When cerium at the silicon position (Ce_{Si}) (site 1 of 4) in GeSi2N4 (space group Pm) (1 in every 12 substituted) is calculated with PBE+D3(BJ), the computed widest gap near the Fermi level is 1.328 eV and the computed gap between filled and empty levels is 1.328 eV.

We ran DFT-PBE on zincblende GaAs (space group F-43m) (remark: doubtful: the k-mesh, or the interpolation on it, may be too coarse) and found that its shear modulus (Hill average) is 35.45 GPa, its Young's modulus (Hill average) is 86.54 GPa, its elastic constant C11 is 87.39 GPa, its elastic constant C12 is 33.72 GPa, its elastic constant C44 is 42.72 GPa and its Poisson's ratio (Hill average) is 0.221. Experiment gives GaAs (F-43m) a shear modulus of 46.6 GPa, a Young's modulus of 117 GPa, a C11 of 118.77 GPa (β-ZnS type, single crystal, 298 K), a C12 of 53.72 GPa (β-ZnS type, single crystal, 298 K), a C44 of 59.4 GPa (at room temperature, on a single crystal) and a Poisson's ratio of 0.244 (isotropic average of measured elastic constants).

When the (001) facet of lithium bismuth antimonide (Li9Bi2Sb) (space group Immm) (t_film = 21.0 Å) is calculated with DFT (r2SCAN), the surface energy is 0.56 J/m2.

When In2Al2N3As (space group Pm) is calculated with DFT (r2SCAN), the lattice constant a is 5.608 Å, the lattice constant b is 3.537 Å, the lattice constant c is 6.211 Å and the β of the conventional cell is 91.45 °.

When lanthanum at the cadmium position (La_{Cd}) in wurtzite CdO (space group P6_3mc) (1 in every 18 substituted) is calculated with DFT-PBEsol, the lattice constant a is 3.696 Å, the lattice constant c is 5.552 Å, the mean distance from the doped site to its 4 nearest neighbours is 2.293 Å and the change in volume per atom is 0.778 %.

We ran vdW-DF-cx on a neutral Y-on-Li antisite in LiYAgP2 (space group P2/m) (30-atom cell) and found that its density of states within about 0.4 eV of the Fermi level is 0.344 states/eV per atom.

When the (001) facet of hafnium zirconium oxide (HfZrO4) (space group P2_1) (t_film = 10.6 Å) is calculated with DFT-PBE, the electron affinity is 1.64 eV.

We ran DFT (LDA) on Cl substituting for O (next to 1 Al and 3 Ga) in Al2InGaO6 (space group P-3m1) (16.7% Cl) and found that its computed widest gap near the Fermi level is 0.745 eV and its computed gap between filled and empty levels is 0.000 eV.

When potassium at the strontium position (K_{Sr}) in strontium platinum silicide (SrPtSi) (space group P2_13) (1 in every 8 substituted) is calculated with DFT-PBEsol, the lattice constant a is 6.483 Å, the mean distance from the doped site to its 20 nearest neighbours is 3.638 Å and the change in volume per atom is 0.512 %.

When P substituting for C (site 1 of 3) in a sheet of PbSi3C3Sn (8.33% P) is calculated with DFT-PBE, the density of states within about 0.4 eV of the Fermi level is 0.157 states/eV per atom.

When In3Al2PAs4 (space group Cm) is calculated with PET-OMat-S (machine-learned potential), the shear modulus (Hill average) is 31.36 GPa, the Young's modulus (Hill average) is 79.48 GPa, the Poisson's ratio (Hill average) is 0.267, the Vickers hardness (empirical estimate) is 4.735 GPa, the longitudinal speed of sound in a polycrystal is 4.634 km/s and the transverse speed of sound in a polycrystal is 2.611 km/s.

We ran DFT (r2SCAN) on a (110)-oriented chalcopyrite MgSiAs2 surface (space group I-42d) (t_film = 6.3 Å) and found that its ionization energy is 5.30 eV.